DFT results

Rb₂PtC₂ (space group #164), lattice fixed to that of Cs₂PtC₂; HSE06@PBE; calculated lowest direct bandgap: 1.690 eV
SnCSi₂O₈ (space group #156); PBE0@PBE; calculated energy band gap: 5.47 eV
FeCoB₂ (space group #11); PBEsol (remark: doubtful: the average over energy may be far from the value at the Fermi level itself, and can even change the other way); density of states N(E) averaged over approximately E_F ± 0.2 eV: 0.480 states/eV per atom
PtAsF, freestanding sheet, +0.75% in-plane uniaxial strain perpendicular to the shortest lattice vector; LDA; lowest optical-branch frequency at the BZ center (negative for an imaginary mode): 184.3 cm^-1
HfSnSi₂O₈ (space group #82); PBEsol; volume per atom: 9.7 Å³/atom
Ta5P6 (space group P63/mcm); PBE; volume per atom: 16.9 Å³/atom
Ga₂Se₂Te (space group #166); r2SCAN+rVV10; density of states N(E) averaged over approximately E_F ± 0.2 eV: 0.267 states/eV per atom
Ge₅SiN₈ (space group #166), under biaxial strain of +1.5% in the (112̄0) plane; PBE (remark: doubtful); effective mass of electrons: 0.20 m₀
Sn2FeNbO6 (space group Pmm2), +1.6% uniaxial strain along [010]; LDA; largest on-site spin moment: 3.867 μ_B
PbZnSe₂ (space group #156), at p = 1 GPa; PBE; harmonic average of the effective mass of holes over crystal directions: 0.465 m₀
Cu₂AlGaSe₄ (space group #164); PBE+U; effective mass of electrons: 0.11 m₀
Tl₂Te₅ (space group #87); rev-vdW-DF2; C44: 10.05 GPa; ν_VRH: 0.235
Sc₂InGaO₆ (space group #187); PBEsol; harmonic average of the effective mass of holes over crystal directions: 1.188 m₀
Ag3BiSe3 (space group R3c); AM05; calculated lowest direct bandgap: 1.081 eV
GeSi₄C₅ (space group #156), lattice fixed to that of SnSi₄C₅; PBE; effective mass of electrons: 0.34 m₀
GaAl₆As₇ (space group #160), sheared by +3.38% between the [0001] and [11̄00] axes; PBE+D3(BJ); harmonic average of the effective mass of holes over crystal directions: 0.207 m₀
Ga₃AlSb₄ (space group #25), +0.75% axial strain in the [010] direction; PBEsol; calculated energy band gap: 0.25 eV
cubic cesium lead tribromide (space group #221), -1.5% axial strain in the [110] direction; PBEsol; D_calc: 4.794 g/cm3; average nearest-neighbor distance: 3.159 angstrom; shortest bond length from Br to its first coordination sphere: 2.926 angstrom; maximum first-shell Br–neighbour separation r_max: 2.933 angstrom; mean transverse normal strain: 0.588 % [experimental value: unstrained CsPbBr3 (orthorhombic, Pnma): density 4.87 g/cm³ (300 K)]
delta-gallium(II) selenide, (0001) in-plane biaxial strain of +4.5%, no out-of-plane cell relaxation; PBE+D3(BJ); average nearest-neighbor distance: 2.502 angstrom; shortest bond length from Ga to its first coordination sphere: 2.469 angstrom; maximum first-shell Ga–neighbour separation r_max: 2.535 angstrom
4H-Ge (space group P63/mmc), +1.5% biaxial strain in the (0001) plane; GFN1-xTB (tight binding); elastic strain energy: 4.594 meV/atom; average in-plane stress (σ_xx + σ_yy)/2 (tensile > 0): 1.938 GPa
hexagonal boron nitride, initial structure: P63/mmc; LDA; calculated lowest direct bandgap: 3.413 eV [experimental value: BN (hexagonal layered, P63/mmc): smallest direct gap 6.36 eV (film, 300 K, photocurrent excitation spectroscopy)]
HfZr₃Mo₂N₆ (space group #164); MACE-MPA-0 (machine-learned potential); volume per atom: 11.7 Å³/atom
Ti2VCN2 (space group C2/m); PBE; density of states N(E) averaged over approximately E_F ± 0.4 eV: 0.435 states/eV per atom
Ag4Ga7Al (space group Amm2); PET-OMat-S (machine-learned potential); bulk modulus B: 64 GPa
Sr₂Tl₂NP (space group #47); PBEsol; volume per atom: 27.2 Å³/atom
InAlP2 (space group P3m1); PET-MAD-S 1.6 (machine-learned potential); C44: 29.90 GPa
Mg₄GeSiO₈ (space group #216), lattice fixed to that of Mg₄SnSiO₈; PBE0+D3(BJ)-ATM; calculated lowest direct bandgap: 6.069 eV
Pt₃TeSe₅ (space group #157); LDA; density of states N(E) averaged over approximately E_F ± 0.2 eV: 0.300 states/eV per atom
beta-lithium sulphate; r2SCAN; a: 8.446 angstrom; b: 4.945 angstrom; c-axis lattice parameter: 8.213 angstrom; D_calc: 2.235 g/cm3; average nearest-neighbor distance: 1.604 angstrom; interaxial angle β in the conventional cell: 107.7 deg [experimental value: a = 8.474 Å (diffraction, on the paper's own axes), density 2.22 g/cm³ (monoclinic)]
LaCuAl₃ (space group #107), lattice fixed to that of LaAuAl₃; SevenNet-0 (machine-learned potential) (remark: without LO-TO splitting); highest phonon wavenumber at q = 0 (without LO–TO splitting): 267 cm^-1
YNi2Al3 (space group P6/mmm), -3% biaxial strain in the (11-20) plane; PBE; calculated energy band gap: 0.00 eV
21R-SiC (space group R3m); PBEsol; heat of formation: -0.27 eV/atom [experimental value: SiC (phase not stated): formation enthalpy -65.3 kJ/mol (298 K)]